DFT results

Formula	Symmetry	System	Functional	Remark	Result	lab value
La3CoSn7	Amm2	-	r2SCAN+rVV10	-	cell volume per atom 26.3 Å^3/atom	-
Y2(CN2)3	C2/m	lithium interstitial	r2SCAN meta-GGA	-	ΔV_rel(Li_i) 2.6 Å^3; M_tot(host cell + one Li atom) − M_tot(host cell) 0.00 Bohr magnetons	-
GdMnAl4	Cmcm	-	r2SCAN meta-GGA	-	Fermi velocity (RMS average) 3.83 10⁵ m/s; a-axis plasma energy ħω_p 3.87 eV; ħω_p,b 2.15 eV; plasma frequency along the c axis 2.89 eV	-
La2ZnTiO6	P21/c	(111) surface	r2SCAN+rVV10	perhaps lowered by a distortion	E_surf 1.34 J/m²	-
Zn2SeO5	C2/c	-	r2SCAN meta-GGA	-	ρ_calc 5.88 g/cm^3; energy relative to competing phases 113 meV/atom; atomisation energy per atom 3.50 eV per atom	-
Y6MnBi2	P-62m	-	r2SCAN meta-GGA	-	max. atomic moment 3.93 Bohr magnetons; volume magnetization μ0M 0.06 T; magnitude of the spin polarization at the Fermi level 29 %; energy gain of the FM state over the most stable alternative spin configuration 120 meV per magnetic atom	-
orthorhombic CaTiO3	Pnma	magnesium interstitial	the study of a defect (r2SCAN, against HSE06's band edges)	-	defect formation enthalpy at mid-gap EF under the growth conditions most favourable to the defect -0.31 eV; interstitial formation energy at mid-gap (elemental reference) -1.10 eV	-
D022-TiGa3	-	spin-unpolarized	r2SCAN meta-GGA	-	cell volume per atom 15.4 Å^3/atom	TiGa3 (I4/mmm): volume = 15.67 Å³/atom (diffraction)